1. PdNi3Ge4 (space group Pm), at 4.5 GPa: GGA-PBE lattice constant a 5.459 Å, lattice constant b 3.483 Å, lattice constant c 5.903 Å, density 8.479 g/cm³, mean distance to the nearest neighbour 2.377 Å, shortest distance from Ni to its first shell of neighbours 2.313 Å
2. MgTa2O6 (space group P42/mnm), at 4 GPa: GGA-PBEsol lowest optical phonon at the zone centre (negative if imaginary) 40.82 cm⁻¹, mean electronic relative permittivity 5.175, long-wavelength refractive index (mean over directions) 2.275, birefringence (extraordinary less ordinary index) 0.106 [experiment: MgTa2O6 (P42/mnm) at ambient pressure: refractive index = 2.18 (along c, direct focusing in a polarizing microscope)]
3. CdMnTe2 (space group Pmmm), +2.4% shear deformation between [010] and [100]: revTPSS calculated band gap 0.00 eV [experiment: unstrained CdMnTe2 (alloy, F-43m): band gap = 2.2 eV (293 K, optical absorption edge)]
4. sarcopside-type Fe3P2O8: r²SCAN calculated gap between filled and empty bands at the mesh's k-points, which can be wider than the band gap (0 if under 0.1 eV) 1.02 eV
5. HfAs (space group Fm-3m): GGA-PBEsol elastic constant C44 32.44 GPa, Poisson's ratio (Hill average) 0.296, longitudinal speed of sound in a polycrystal 4.534 km/s, transverse speed of sound in a polycrystal 2.441 km/s, elastic Debye temperature 302.7 K
6. Y2Al2GeSi (space group Amm2): GGA-PBEsol longest distance from Ge to its first shell of neighbours 3.029 Å
7. DyAgCrO4 (space group P4/nmm): PBE+U lattice constant a 3.610 Å, lattice constant c 13.45 Å
8. AgCu3Au2Sn2 (space group Amm2), on the lattice of AgCu3Ni2Sn2: GGA-PBE mean distance to the nearest neighbour 2.706 Å, mean distance from the Au site to its 12 nearest neighbours 2.757 Å
9. ordered CdS0.5Te0.5 (space group P4/mmm): GGA-PBE (remark: without LO-TO splitting) highest zone-center phonon 155 cm-1
10. ordered Ti0.5Zr0.5C (space group P4/mmm): GGA-PBEsol density of states within about 0.2 eV of the Fermi level 0.158 states/eV per atom
11. GeBi2S2Te2 (space group Imm2), at 3 GPa: GGA-PBE lattice constant a 5.681 Å, lattice constant b 6.036 Å, lattice constant c 11.65 Å, density 6.733 g/cm³, mean distance to the nearest neighbour 2.674 Å, shortest distance from S to its first shell of neighbours 2.318 Å
12. Mn2ZnAl (space group P4/mmm): GGA-PBEsol formation energy -0.07 eV/atom
13. ordered Ge0.3Si0.7 (space group Cm), uniaxially strained by -1.6% along [010]: SevenNet-l3i5 (machine-learned potential) energy relative to the unstrained cell 2.016 meV/atom, uniaxial stress, positive in tension -1.873 GPa
14. HfZrSe4, sheet, +1% biaxial strain in its plane: rSCAN hole mass (harmonic mean over directions) 0.192 m_e
15. Ga5AlP4As2 (space group P3m1): GGA-PBE calculated smallest direct gap 0.803 eV
16. BaSrF2Cl2 (space group R-3m): PET-MAD-S 1.6 (machine-learned potential) (remark: without LO-TO splitting) highest zone-center phonon 247 cm-1
17. Ca2MnFeSi2 (space group P-4m2): GGA-PBEsol volume 18.7 Å³/atom
18. BaPbTi2O6 (space group Cm): GGA-PBEsol (remark: doubtful: it relaxed to a cell whose proportions differ from the given one's by over 8%) formation energy -2.80 eV/atom
19. TaW7 (space group P2/m): EAM (force field) shear modulus (Hill average) 144.7 GPa, Young's modulus (Hill average) 372.9 GPa, Poisson's ratio (Hill average) 0.289, longitudinal speed of sound in a polycrystal 5.068 km/s, transverse speed of sound in a polycrystal 2.762 km/s, elastic Debye temperature 363.5 K
20. TlGeBrI2 (space group Cm), cell parameters taken from CsGeBrI2: GW (G0W0@PBE) calculated smallest direct gap 1.373 eV
21. NaNiZrO4 (space group Imma): PBE+U formation energy -2.35 eV/atom
22. Ga4Al2Sb2PN3 (space group Pm), uniaxially strained by +0.8% along [001]: MACE-MPA-0 (machine-learned potential) energy relative to the unstrained cell 0.317 meV/atom, uniaxial stress, positive in tension 0.674 GPa
23. Y2Sc3N5 (space group R-3m): PET-OMat-S+D3(BJ) (machine-learned potential) formation energy -2.01 eV/atom
24. Mn3Fe4Co (space group C2/m), +2% uniaxial strain along [100]: GGA-PBEsol (remark: doubtful) magnetic moment 1.70 μB/atom
25. Be3MgS2Se2 (space group R3m): GGA-PBEsol formation energy -0.93 eV/atom
26. VWO5 (space group Pmn21), (001) biaxial strain, ε = -2.4%: DFT-LDA density of states within about 0.4 eV of the Fermi level 0.280 states/eV per atom, spin polarisation near the Fermi level 54.09 %, largest spin moment on one atom 0.667 μB
27. rhombohedral perovskite RbGeI3: PET-OMat-S (machine-learned potential) volume 46.4 Å³/atom [experiment: RbGeI3 (Pm-3m): volume = 43.07 Å³/atom (diffraction)]
28. Ni2B (space group I4/mcm), (110) biaxial strain, ε = +2%: GGA-PBE lattice constant a 4.989 Å, lattice constant c 4.350 Å, density 7.871 g/cm³, mean distance to the nearest neighbour 2.138 Å, shortest distance from B to its first shell of neighbours 2.124 Å, longest distance from B to its first shell of neighbours 2.175 Å [experiment: unstrained Ni2B (CuAl2 type (C16), I4/mcm): a = 4.99, c = 4.245 Å (X-ray diffraction); unstrained Ni2B (CuAl2 type, I4/mcm): density = 7.9 g/cm³]
29. Rb2TaNbO6 (space group Pm), cell parameters taken from K2TaNbO6: PBE0@PBE calculated smallest direct gap 4.702 eV
30. Sn2GeSeTe2 (space group P3m1): DFT-LDA volume 27.4 Å³/atom
31. ordered In0.2Ga0.8As (space group Imm2), (001) biaxial strain, ε = -1%: AM05 volume 24.1 Å³/atom
32. Li2Au3Cl6 (space group C2/m): GGA-PBEsol (remark: doubtful: it includes the strain energy of another functional's geometry) formation energy -0.63 eV/atom